Y-Mg-Ag compound Y2Mg3Ag5 (Amm2, orthorhombic) | SCAN | electronic density of states near the Fermi level (within about 0.2 eV) 0.609 states/eV per atom
AlAsGaN (P3m1, trigonal) | PET-OMat-S (machine-learned potential) | volume 16.5 Å3/atom
tungsten molybdenum oxide W2MoO9 (Cmmm, orthorhombic), -1% biaxial strain in the (001) plane | PBE (remark: doubtful: the gap is so narrow that the bands may be inverted) | me* 0.23 m_e
BaHfSn2O7 (Imma) | HSE06 | calculated bandgap 3.80 eV
CrS2Se2W (P3m1, trigonal), -3% biaxial strain in the (0001) plane | PBE | calculated minimum direct band gap 0.786 eV
BiSbTe3, 2D form | PBE+D4 | VBM depth below vacuum 5.11 eV
titanium molybdenum nitride TiMoN2 (Cc, monoclinic), +0.75% biaxial strain in the (100) plane | PET-OMat-S (machine-learned potential) | volume 10.1 Å3/atom
titanium niobium vanadium silicide Ti2NbVSi4 (Pmmm, orthorhombic), +3% biaxial strain in the (001) plane | PBE+SOC | electronic density of states near the Fermi level (within about 0.2 eV) 0.612 states/eV per atom
BaMgHfTiO6 (F-43m) | PBEsol (remark: without LO-TO splitting) | ω_max(Γ) 852 1/cm
Cu2ZnSnSe4 (I-42m) | PET-MAD-S 1.6 (machine-learned potential) | volume 23.2 Å3/atom; vs experiment: volume 22.93 Å³/atom (diffraction)
ordered AlP0.75As0.25 (I-42m, tetragonal) | PBEsol | frequency of the lowest Γ-point optical mode (negative values denote imaginary frequencies) 119.6 1/cm | average electronic part of the relative permittivity 8.620 | long-wavelength index of refraction (isotropic average) 2.936
ordered In1.5Ga0.5O3 (R-3, rhombohedral), R-3 order with 12% unlike pairs | PBE | volume 12.4 Å3/atom
ordered Ga1.5Al0.5BN3 (Cm, monoclinic) | PBEsol | volume 12.9 Å3/atom
Ca2MgCo9 (R3m) | PBE | volume 14.2 Å3/atom
ReSSe (P-6m2, hexagonal) | optB88-vdW | electronic density of states near the Fermi level (within about 0.2 eV) 0.825 states/eV per atom
Ge6Si5Sn (Pmm2, orthorhombic), +1.5% uniaxial strain along [010] | SevenNet-0 (machine-learned potential) | strain-induced change in total energy 1.008 meV atom⁻¹ | longitudinal stress in uniaxial tension (+) or compression (−) 0.911 GPa
B4 magnesium oxide | r2SCAN | volume 11.7 Å3/atom; vs experiment: MgO (Fm-3m): volume 9.28 Å³/atom (77 K, diffraction)
Mo-Ag compound MoAg (Cmme, orthorhombic) | SevenNet-l3i5 (machine-learned potential) (remark: doubtful: it relaxed to a cell whose proportions differ from the given one's by over 8%) | volume 16.8 Å3/atom
PbSSeZn (P3m1, trigonal) | PET-MAD-S 1.6 (machine-learned potential) (remark: without LO-TO splitting) | ω_max(Γ) 297 1/cm
orthorhombic calcium hydride | PBEsol | lattice constant a 5.808 Å | unit-cell parameter b 3.532 Å | c-axis length 6.682 Å | mass per unit volume 2.040 g/cc | mean distance to the closest neighbouring atom 2.269 Å | minimum nearest-neighbour distance for Ca 2.215 Å; vs experiment: a = 5.925, b = 3.581, c = 6.776 Å (diffraction, on the paper's own axes), density 1.9 g/cm³ (orthorhombic, calculated from unit cell)
Mo2SSeTe2 (P3m1), -1% biaxial strain in the (0001) plane | rev-vdW-DF2 | volume 21.9 Å3/atom
Na2Li2Se3O (P3m1) | MACE-MPA-0+D3(BJ) (machine-learned potential) | E_f -0.92 eV per atom
Ge2N2O (Cmc2_1, orthorhombic) | RPBE | E_f -0.34 eV per atom
zinc-blende GaAs (F-43m), +0.75% biaxial strain in the (001) plane | HSE06 | calculated minimum direct band gap 0.909 eV; vs experiment: unstrained GaAs (F-43m): band gap 1.35 eV (direct)